crystal; symmetry; case; theory; remark; result; experiment
delafossite CuInO2; R-3m; -; PBEsol; doubtful; "⟨ε_∞⟩ 5.521; direction-averaged n(0) 2.350"; -
ordered Mg0.5Cd0.5Se; P3m1, trigonal; -; PBE; doubtful; "⟨ε_∞⟩ 5.834; direction-averaged n(0) 2.415"; -
SrCaTi2O6; I-42m, tetragonal; -; AM05; -; "⟨ε_∞⟩ 6.435; direction-averaged n(0) 2.537; birefringence (n_e − n_o) 0.014"; -
TiSiC2; P3m1, trigonal; +0.75% biaxial strain in the (0001) plane; PBEsol; doubtful; ⟨ε_∞⟩ 13.77; -
stishovite (SiO2); P42/mnm; +1.5% uniaxial strain along [100]; PBE+D2; -; ⟨ε_∞⟩ 3.453; unstrained SiO2 (amorphous): electronic permittivity = 2.25
HfZrO4; P-4m2; +3% biaxial strain in the (100) plane; LDA; -; "⟨ε_∞⟩ 5.205; direction-averaged n(0) 2.281"; -
Al2GeSiO7; Cm, monoclinic; -; r²SCAN; -; "⟨ε_∞⟩ 3.000; direction-averaged n(0) 1.732"; -
MgSnN2; P-4m2, tetragonal; -; PBE; doubtful; "⟨ε_∞⟩ 7.118; direction-averaged n(0) 2.668"; -
CuAu-ordered In0.5Ga0.5P; -; -; PBE; doubtful; ⟨ε_∞⟩ 11.58; -
RbAu; Pm-3m, cubic; +2.25% biaxial strain in the (001) plane, other dimensions held; PBE; -; ⟨ε_∞⟩ 5.024; -
InAl2PAs2; I-4m2, tetragonal; -; PBEsol; doubtful; "⟨ε_∞⟩ 10.34; direction-averaged n(0) 3.216"; -
ordered Mg0.25Zn0.75O; P3m1, trigonal; -; PBEsol; doubtful; ⟨ε_∞⟩ 4.488; -
4H-SiC; -; -; PBE; -; ⟨ε_∞⟩ 7.084; electronic permittivity = 6.78 (4-layer polytype, along c, fit to measured refractive indices)
CaF2; Fm-3m; -; r²SCAN; -; "⟨ε_∞⟩ 2.199; direction-averaged n(0) 1.483; birefringence (n_e − n_o) 0.000"; "electronic permittivity = 2.05 (fluorite, 300 K, FT-IR reflectivity and transmittance with Lorentz fit), refractive index = 1.4339 (fluorite, at 589 nm); CaF2 (Fm-3m): size of the birefringence = 0.0025 (evaporated film, from columnar microstructure, optic axis normal to film)"
wurtzite ZnTe; P63mc; +2.4% biaxial strain in the (0001) plane, other dimensions held; PBE; doubtful; ⟨ε_∞⟩ 9.091; unstrained ZnTe (F-43m): electronic permittivity = 7.28
HgZn3S2Se2; P3m1, trigonal; -; PBEsol; doubtful; "⟨ε_∞⟩ 8.079; direction-averaged n(0) 2.842"; -
alpha-CdIn2Se4; -; -; PBEsol; doubtful; "⟨ε_∞⟩ 8.173; direction-averaged n(0) 2.859"; -
hawleyite (CdS); -; +1.5% biaxial strain in the (111) plane, other dimensions held; r2SCAN+D3(BJ)-ATM; -; "⟨ε_∞⟩ 5.505; direction-averaged n(0) 2.346"; "unstrained CdS (hawleyite, F-43m): refractive index = 2.5 (at 589 nm); unstrained CdS (zincblende, F-43m): electronic permittivity = 5.27"
BiPS4; I-4, tetragonal; -; LDA; doubtful; "⟨ε_∞⟩ 11.98; direction-averaged n(0) 3.461"; -
CsNa2CuS2; P4mm, tetragonal; -; PBEsol; doubtful; ⟨ε_∞⟩ 6.120; -
wurtzite GaN; P63mc; +3.6% biaxial strain in the (11-20) plane; PBEsol; doubtful; "⟨ε_∞⟩ 6.327; direction-averaged n(0) 2.515"; unstrained GaN (P63mc): electronic permittivity = 5.35, refractive index = 2.33
defect chalcopyrite ZnGa2Se4; I-4, tetragonal; +3% biaxial strain in the (001) plane, other dimensions held; PBE; doubtful; "⟨ε_∞⟩ 7.565; direction-averaged n(0) 2.750"; -
rock-salt AgCl; -; -; PBE+D3(BJ); -; "⟨ε_∞⟩ 5.122; direction-averaged n(0) 2.263; birefringence (n_e − n_o) 0.000"; electronic permittivity = 4.01 (NaCl type), refractive index = 2.0622 (rock salt (B1), at 589 nm)
RbCdBr3; Pm-3m, cubic; -; PBEsol; doubtful; "⟨ε_∞⟩ 4.296; direction-averaged n(0) 2.073"; -
hexagonal H2CdO2; -; -1.6% biaxial strain in the (0001) plane; PBEsol+D3(BJ); -; "⟨ε_∞⟩ 3.642; direction-averaged n(0) 1.908; birefringence (n_e − n_o) -0.200"; unstrained H2CdO2 (P-3m1): refractive index = 1.7 (at 589 nm, least principal value)
ZnSe; F-43m, cubic; on the lattice of ZnS; PBEsol; -; "⟨ε_∞⟩ 7.172; direction-averaged n(0) 2.678; birefringence (n_e − n_o) 0.000"; "unstrained ZnSe (cubic, F-43m): refractive index = 2.6 (single crystal, at 633 nm); unstrained ZnSe (zincblende, F-43m): electronic permittivity = 6.2 (300 K)"
GaAl2As3; P3m1; -; PBE; doubtful; ⟨ε_∞⟩ 11.21; -
2H-AlN; -; -; PBEsol; -; "⟨ε_∞⟩ 4.566; direction-averaged n(0) 2.137; birefringence (n_e − n_o) 0.054"; electronic permittivity = 4.6, refractive index = 2.1 (infrared)
GeSiC2; P3m1; -; PBE; -; "⟨ε_∞⟩ 7.412; direction-averaged n(0) 2.723; birefringence (n_e − n_o) 0.082"; -
zinc-blende MgO; -; -; LDA; -; "⟨ε_∞⟩ 3.006; direction-averaged n(0) 1.734; birefringence (n_e − n_o) 0.000"; "MgO (Fm-3m): electronic permittivity = 3.01 (single crystal, two-oscillator Lorentz fit, IR reflectance dispersion analysis); MgO (periclase, Fm-3m): refractive index = 1.74 (visible light)"
ordered In0.5Al0.5N; P3m1, trigonal; -; PBEsol; doubtful; ⟨ε_∞⟩ 6.413; -
ordered Sc0.5In0.5N; R-3m, rhombohedral; -; LDA; -; ⟨ε_∞⟩ 9.419; -